DFT results

crystal  symmetry  system  measured  functional  remark  highest-frequency Γ mode without LO–TO splitting [cm-1]
SSeZr  -  2D sheet, +2% biaxial strain in its plane  -  SevenNet-0 (machine-learned potential)  without LO-TO splitting  298
ordered HgS0.5Se0.5  Cm, no. 8  -  -  Stillinger-Weber (force field)  without LO-TO splitting  342
ordered ZnS0.5Se0.5  P3m1, no. 156  -0.75% uniaxial strain along [11-20]  -  GGA-PBE  without LO-TO splitting  286
Ag2AsCa2Sb  Pmm2, no. 25  -  -  MACE-MPA-0 (machine-learned potential)  without LO-TO splitting  185
FeRu  Pm-3m, no. 221  -  -  GGA-PBEsol  without LO-TO splitting  197
t-tellurium  -  at 3 GPa  Te (P3221) at ambient pressure: highest zone-centre phonon 141 cm⁻¹ (Raman at room temperature)  r2SCAN+rVV10  without LO-TO splitting  135
BaCd2P2  P-3m1  -  highest zone-centre phonon 262 cm⁻¹ (powder, Raman)  r²SCAN  without LO-TO splitting  258
Ti5Co11  P4mm  -  -  PET-OMat-S (machine-learned potential)  without LO-TO splitting  314
ordered Zn0.5Hg0.5I2  P-4m2, no. 115  -1.2% biaxial strain in the (001) plane  -  PBE+D3(BJ)  without LO-TO splitting  201
Hf3N4  Fd-3m  -  -  GGA-PBE  without LO-TO splitting  790
spinel cadmium aluminum sulfide  -  -  CdAl2S4 (I-4): highest zone-centre phonon 449 cm⁻¹ (single crystal, Raman scattering)  GGA-PBEsol  without LO-TO splitting  432
SnSi5C6  P3m1  -  -  GFN1-xTB (tight binding)  without LO-TO splitting  866
Co4FeNi  P3m1, no. 156  -  -  SevenNet-0 (machine-learned potential)  without LO-TO splitting  328
cubic indium mononitride  -  +3% uniaxial strain along [110], other dimensions held  InN (F-43m): highest zone-centre phonon 457 cm⁻¹ (film, Raman scattering)  GGA-PBEsol  without LO-TO splitting  436
hexagonal lanthanum sesquioxide  P-3m1, no. 164  +2.25% biaxial strain in the (0001) plane  unstrained La2O3 (P-3m1): highest zone-centre phonon 408 cm⁻¹ (single crystal, Raman spectroscopy)  GGA-PBEsol  without LO-TO splitting  434
4H-germanium  -  -  Ge (Fd-3m): highest zone-centre phonon 301 cm⁻¹ (Raman spectroscopy)  GGA-PBE  without LO-TO splitting  279
Ni3Ag2CuSn2  Pmm2  -  -  MACE-MPA-0 (machine-learned potential)  doubtful: it relaxed to a cell whose proportions differ from the given one's by over 8%; without LO-TO splitting  198
14H-carborundum  P3m1, no. 156  -  SiC (3-layer polytype, F-43m): highest zone-centre phonon 795 cm⁻¹ (Raman)  GGA-PBE  without LO-TO splitting  922
AlInN3Y  P3m1, no. 156  -  -  r2SCAN+rVV10  without LO-TO splitting  654
Hg5Se4Te  I-4m2  -  -  GGA-PBEsol  without LO-TO splitting  163
Ge7Pb5  P3, no. 143  -  -  DFT-LDA  without LO-TO splitting  247
Cu2O4PbZn  P-3m1, no. 164  -  -  SevenNet-l3i5 (machine-learned potential)  without LO-TO splitting  723
S2Sn3Te  P-3m1, no. 164  on the lattice of Pb3S2Te  -  GGA-PBE  without LO-TO splitting  192
antifluorite dimagnesium silicide  -  -  highest zone-centre phonon 266.9 cm⁻¹ (300 K, infrared-active TO mode)  PET-OMat-S (machine-learned potential)  without LO-TO splitting  277
ordered CdSe0.5Te0.5  P3m1, no. 156  +3% biaxial strain in the (0001) plane, other dimensions held  -  GGA-PBE  without LO-TO splitting  153
ordered Sn0.5Si0.5O2  P2, no. 3  -  -  rigid-ion Morse (force field)  without LO-TO splitting  1005
beta-trisilicon tetranitride  -  -  highest zone-centre phonon 1045 cm⁻¹ (beta, ceramic, 300 K, micro-Raman)  GGA-PBEsol  without LO-TO splitting  1040
Hg2Pt  P4/mmm, no. 123  +3% uniaxial strain along [110]  -  r²SCAN  without LO-TO splitting  160
ordered Sc0.5In0.5N  R-3m, no. 166  -  -  GGA-PBE  without LO-TO splitting  593
tiemannite (mercury(II) selenide)  -  -  highest zone-centre phonon 133 cm⁻¹ (90 K, Raman scattering)  DFT-LDA  without LO-TO splitting  134
TiW  Cmmm, no. 65  +2.4% uniaxial strain along [001]  -  EAM (force field)  without LO-TO splitting  264
ordered In0.5Ga0.5P  P3m1, no. 156  +2.4% biaxial strain in the (0001) plane, other dimensions held  unstrained In0.5Ga0.5P (alloy, F-43m): highest zone-centre phonon 372 cm⁻¹ (infrared transmission)  GGA-PBEsol  without LO-TO splitting  336